Computed values

Task: estimate the DFT-HSE06 result for Rb3Cu2I5 (Immm).
Answer: computed VBM–CBM gap 3.31 eV

Task: estimate the r²SCAN+D4 result for Al3As2Sb (Imm2) (+3% (010) biaxial strain).
Answer: computed VBM–CBM gap 1.39 eV

Task: estimate the EV93 result for Mg2CdO3 (Cmcm).
Answer: computed VBM–CBM gap 1.47 eV

Task: estimate the DFT-HSE06 result for Mg3BeTe4 (P-43m).
Answer: computed minimum direct band gap 3.259 eV

Q: What does DFT-HSE06 give for barium disulfide (Immm)?
A: The computed minimum direct band gap is 2.539 eV.

Task: estimate the PET-OMat-S (machine-learned potential) result for WVC2 (P31m).
Answer: atomic volume 10.6 Å3/atom

Task: estimate the DFT-r2SCAN result for WNb2VC4 (Pmm2).
Answer: atomic volume 10.7 Å3/atom

Task: estimate the TPSS result for ordered CoGa0.5Al0.5 (Fm-3m).
Answer: atomic volume 11.4 Å3/atom

Q: What does DFT-r2SCAN give for Si3C (Pmn21) (-1% (100) biaxial strain)?
A: The near-Fermi-level density of states (DOS, window half-width ≈ 0.2 eV) is 0.056 states/eV per atom, the E(ε) − E(0) is 3.289 meV atom⁻¹ and the average in-plane normal stress (+ tensile, − compressive) is -3.612 GPa.

Q: What does DD-RSH-CAM+SOC give for RbZn2BO3Cl2 (R32)?
A: The computed minimum direct band gap is 8.678 eV.

Q: What does r²SCAN+D4 give for BaSrAl3GaO8 (P3) (remark: doubtful: the cell and its end members may not have kept one structure)?
A: The mixing energy relative to BaSrAl4O8 and BaSrGa4O8 in the P-31m structure is 1.089 meV atom⁻¹.

Q: What does HSEsol give for LaZnGa (P63/mmc)?
A: The computed VBM–CBM gap is 0.00 eV.

Q: What does DFT-r2SCAN give for Ga4SnSb2Se (I-42m)?
A: The unit-cell parameter a is 6.060 Å, the cell length c is 12.15 Å, the mass per unit volume is 5.361 g/cm^3 and the average nearest-neighbor distance ⟨d_NN⟩ is 2.609 Å.

Q: What does r²SCAN+rVV10 give for Ti3S2Se3Te (P3m1) (applied [11-20]–[1-100] shear of +3.6%) (remark: without LO-TO splitting)?
A: The highest-frequency Γ mode without LO–TO splitting is 357 cm⁻¹.

Q: What does DFT-r2SCAN give for TiSi3C4 (P3m1) (ε = +2.4% along [1-100], all other strain components zero)?
A: The average nearest-neighbor distance ⟨d_NN⟩ is 1.914 Å, the minimum first-shell coordination distance d_min of C is 1.885 Å and the maximum first-shell C–neighbour separation r_max is 2.082 Å.

Task: estimate the rev-vdW-DF2 result for monoclinic niobium ditelluride (C2/m).
Answer: computed VBM–CBM gap 0.00 eV
In the lab, NbTe2 (C2/m) shows a band gap of 0 eV (a metal, no gap).

Task: estimate the DFT-HSE06 result for Ga3NAs2 (I-4m2) (+0.5% (001) biaxial strain).
Answer: computed minimum direct band gap 0.304 eV

Q: What does DFT-HSE06 give for Al2SiTe (I-42d)?
A: The computed minimum direct band gap is 1.617 eV.

Q: What does PET-MAD-S 1.6 (machine-learned potential) give for HfTaV (Imma) (remark: without LO-TO splitting)?
A: The highest-frequency Γ mode without LO–TO splitting is 243 cm⁻¹.

Q: What does DFT-PBEsol give for SrMnGe (P4/nmm) (ε_[001] = -2%, uniaxial)?
A: The lowest optical phonon frequency at Γ (imaginary shown as negative) is 84.48 cm⁻¹.

Q: What does DFT-r2SCAN give for SnCdS2 (P-3m1)?
A: The lowest optical phonon frequency at Γ (imaginary shown as negative) is 29.42 cm⁻¹.

Task: estimate the DFT-PBEsol result for L12 TiIr3.
Answer: near-Fermi-level density of states (DOS, window half-width ≈ 0.2 eV) 0.668 states/eV per atom, avg. Fermi velocity v_F 4.886 10⁵ m/s, isotropic shear modulus μ (Hill approximation) 190.2 GPa, E_VRH 478.2 GPa, stiffness matrix element C11 492.3 GPa and stiffness matrix element C12 246.1 GPa

Q: What does DFT-r2SCAN give for Cu3WAs2 (P-4m2) (lattice fixed to that of CrCu3As2)?
A: The near-Fermi-level density of states (DOS, window half-width ≈ 0.2 eV) is 0.287 states/eV per atom.

Q: What does mBEEF give for CoCu2Pd2 (P3m1) (P = 16 GPa)?
A: The near-Fermi-level density of states (DOS, window half-width ≈ 0.2 eV) is 0.636 states/eV per atom, the spin polarisation in the vicinity of the Fermi level is -62.29 % and the maximum site-projected spin moment is 2.042 Bohr magnetons.